Computed values

r2SCAN+D3(BJ) gives W2HfMoSe8 (space group P1) a cell volume per atom of 21.2 A^3/atom.
PBE+D3(BJ) gives rhombohedral Sb2SSeTe (space group R3m) a cell volume per atom of 26.9 A^3/atom.
rev-vdW-DF2 gives monoclinic Fe2PAsSe6 (space group Cm) a cell volume per atom of 20.6 A^3/atom.
r2SCAN+D3(BJ) gives WMoS2Se2 (space group Pm) a cell volume per atom of 19.3 A^3/atom.
Stillinger-Weber (force field) gives triclinic Cd5Hg3SSeTe6 (space group P1) a cell volume per atom of 31.8 A^3/atom.
DFT (PBEsol) predicts that orthorhombic AgSi4 (space group Fmmm) has a cell volume per atom of 17.3 A^3/atom.
MACE-MPA-0 (machine-learned potential) gives hexagonal Al6SiGe (space group P-6m2) a cell volume per atom of 16.3 A^3/atom.
DFT (r2SCAN) gives wurtzite InAs (space group P63mc) a cell volume per atom of 28.5 A^3/atom. As measured, InAs (F-43m) has a volume of 27.79 Å³/atom (diffraction).
DFT (PBE) predicts that Au3In2Bi (space group C2/m) has a cell volume per atom of 23.6 A^3/atom.
AM05 predicts that NbC (space group P63/mmc) has a cell volume per atom of 11.1 A^3/atom. In experiments on NbC (Fm-3m), the volume is 11.16 Å³/atom (diffraction).
PET-OMat-S+D3(BJ) (machine-learned potential) predicts that orthorhombic GaAl4As5 (space group Imm2) has a cell volume per atom of 22.8 A^3/atom.
DFT (PBEsol) predicts that monoclinic ScInN2 (space group Cm) has a cell volume per atom of 11.8 A^3/atom.
PBE+D3(BJ) predicts that monoclinic In3GaSe4 (space group Cm) has a cell volume per atom of 28.1 A^3/atom.
DFT (PBEsol) gives triclinic Hf3ZrS8 (space group P1) a cell volume per atom of 19.2 A^3/atom.
DFT (PBEsol) gives hexagonal Laves phase HfCr2 a cell volume per atom of 14.3 A^3/atom.
DFT (PBEsol) gives TlSe-type thallium monosulfide a cell volume per atom of 25.3 A^3/atom. In the lab, it shows a volume of 25.76 Å³/atom (diffraction).